Simulation summary

r2SCAN predicts that Hf3TaRu4 [P4/mmm] has a rigidity modulus of 95 GPa and a Young modulus of 250 GPa. r2SCANh gives Cu16Si8TeSe16S7 [Pm] an atomic volume of 19.9 Å^3/atom. r2SCAN predicts that Pd₆Mn₂B [P4/mmm] has a highest magnetic moment on any atom of 4.31 Bohr magnetons, a saturation magnetisation μ_0M_s of 0.83 T, an absolute spin polarisation at the Fermi level of 32 % and an E(lowest non-FM order) − E(FM) of 29 meV per magnetic atom. r2SCAN gives VTiN [P4/nmm] a net spin moment of 0.00 Bohr magnetons per atom. r2SCAN predicts that the (101) surface plane of Be₈PtGe₇As₁₆ [I-4] has a γ_surf of 0.96 J/m2. HSE06 gives Cs8Cu16PtV7Se32 [P1] a calculated band-gap energy of 0.88 eV. r2SCAN+rVV10 gives KCsS [P4/nmm] a crystallographic density Dx of 3.23 g cm⁻³, an energy above the convex hull of competing phases of 21 meV per atom and a cohesive energy of 2.88 eV per atom. r2SCAN predicts that Ga₅MnV [Cmmm] has a crystallographic density Dx of 7.19 g cm⁻³, an energy above the convex hull of competing phases of 27 meV per atom, a cohesive energy of 3.37 eV per atom and an electronic density of states at the Fermi level N(EF) of 0.25 per eV per atom. r2SCAN gives the (11-2) surface plane of Al₈CoFe₂ [C2/m] a γ_surf of 1.54 J/m2. derived from a search for surface states (r2SCAN) gives MgAlBO4 [Pnma] (remark: may differ on a face or cut of like energy) a bulk bandgap retention at the surface with a semilocal functional of 61 %. r2SCAN+rVV10 predicts that K₂As [R-3m] has a calculated lowest direct bandgap of 0.37 eV and a calculated band gap in the presence of spin-orbit coupling of 0.15 eV. r2SCAN gives the (10-10) surface plane of Cu₂IrHf₃ [P-3m1] a workfunction of 3.79 eV. an optimally tuned hybrid with spin-orbit coupling gives ordered Ge₀.₁₂₅Si₀.₈₇₅ [P-43m] a calculated band-gap energy of 0.92 eV. RPBE predicts that the (101) surface plane of tetragonal Cd₃P₂ has a C adsorption energy (RPBE) of 3.68 eV. HSE06 predicts that pseudobrookite TiFe₂O₅ has a highest magnetic moment on any atom of 3.94 Bohr magnetons, a saturation magnetisation μ_0M_s of 0.00 T and an E(lowest non-FM order) − E(FM) of -104 meV per magnetic atom. r2SCAN+rVV10 gives VYO₃ [Pnma] an E_f of -3.37 eV per atom. the study of adsorption in HSE06+D4 (starting from r2SCAN's structures) predicts that the (110) surface of La2Zr2O7 [Fd-3m] has an E_ads of OH (HSE06+D4) of -0.59 eV. r2SCAN predicts that ZrSc₄O [C2/c] has an E_f of -1.05 eV per atom. r2SCAN+rVV10 predicts that NbAs [I4₁md] has an atomic volume of 17.4 Å^3/atom. Experimentally, NbAs (I41md) has a volume of 17.39 Å³/atom (diffraction). r2SCAN+rVV10 predicts that the (100) surface plane of InPb₂I₅ [I4/mcm] has a γ_surf of 0.24 J/m2. r2SCAN+rVV10 predicts that YNa₃Br₆ [P2₁/c] has a net spin moment of 0.00 Bohr magnetons per atom. r2SCAN predicts that a neutral oxygen-site vacancy (V_{O}) in RuMgO₄ [P2/c] has a total magnetic moment change ΔM upon vacancy formation of 0.08 Bohr magnetons. band alignment (HSE06, as a correction to r2SCAN+rVV10) gives the (001) surface plane of SrSeO₃ [P2₁/m] (remark: about 0.4 eV less on a face of like energy) a conduction-band discontinuity with respect to CdTe (HSE06 hybrid functional, lowest-energy surface) of 2.70 eV. r2SCAN gives the (331) surface of Ni2ZnSb [Fm-3m] (no spin) a γ_surf of 0.86 J/m2.